[r2SCAN] rocksalt CsBr: formation enthalpy = -2.12 eV/atom [lab value: CsBr (Pm-3m): formation enthalpy -395 kJ/mol (298 K)]
[PBEsol] alpha-Fe: V/N = 10.9 Å³ per atom [lab value: volume 11.64 Å³/atom (10 K, diffraction)]
[PBEsol] MnFe2Ni3 (space group P2/m, monoclinic), (001) in-plane biaxial strain of -1.5%: maximum distance from Mn to its first-shell neighbors = 2.481 Å, out-of-plane strain normal to (001) = 0.510 %
[PBEsol] Ti2RuNiSi2 (space group R-3m): V/N = 15.2 Å³ per atom
[SCAN] GeZr2SiO8 (space group Imm2) (remark: doubtful: it includes the strain energy of another functional's geometry): relative energy vs. the Cmm2 ordering with 60% heteroatomic pairs = 4.420 meV per atom
[GFN1-xTB (tight binding)] MoSSe (space group P-6m2), +1% biaxial strain in the (0001) plane (remark: doubtful: it relaxed to a cell whose proportions differ from the given one's by over 8%): calculated E_g = 0.40 eV [lab value: MoSSe (P3m1): optical gap 1.78 eV (film, 1 layer, 0 K, photoluminescence of the neutral exciton)]
[PBEsol] LaYAl2Se6 (space group R32, rhombohedral): calculated smallest direct gap = 0.659 eV
[r2SCAN] BiRuO3 (space group R3c, rhombohedral), applied [0001]–[1-100] shear of +6.75%: calculated E_g = 0.00 eV